Calculated properties

Within DFT (PBE), Ti3CN2 (Immm) is found to have an average volume per atom of 10 Å^3/atom.
Within DFT (PBEsol), FeB (Pnma) (-1.5% uniaxial strain along [100]) is found to have an average volume per atom of 8 Å^3/atom. In the lab, unstrained FeB (Pnma) shows a volume of 8.23 Å³/atom (300 K, diffraction).
Within DFT (PBE), Cd5HgS5Se (#156) (under 0.5 GPa pressure) is found to have an average volume per atom of 27 Å^3/atom.
Within PET-OMAD-S (machine-learned potential), Cu2ZnPbS4 (#121) is found to have an average volume per atom of 20 Å^3/atom.
Within MACE-MPA-0 (machine-learned potential), CoZnO2 (#187) is found to have an average volume per atom of 12 Å^3/atom.
CuScAsCl (#160) was studied in PBE+D3(BJ), where its average volume per atom equals 22 Å^3/atom.
W4N3 (I4/mmm) (at 4 GPa) was studied in DFT (PBE), where its average volume per atom equals 11 Å^3/atom.
Be3MnAu3Ag (R3) was studied in DFT (PBEsol), where its average volume per atom equals 13 Å^3/atom.
skutterudite LaRu4P12 (+1% [001] uniaxial strain) was studied in DFT (PBEsol), where its average volume per atom equals 15 Å^3/atom.
Ga3Al3As5Sb (#156) was studied in DFT (PBE), where its average volume per atom equals 25 Å^3/atom.
Within DFT (PBE), TaTiN2 (P4/mmm) is found to have an average volume per atom of 10 Å^3/atom.
Hf3C2 (#194) (under 1.5 GPa pressure) was studied in SevenNet-0 (machine-learned potential), where its average volume per atom equals 15 Å^3/atom.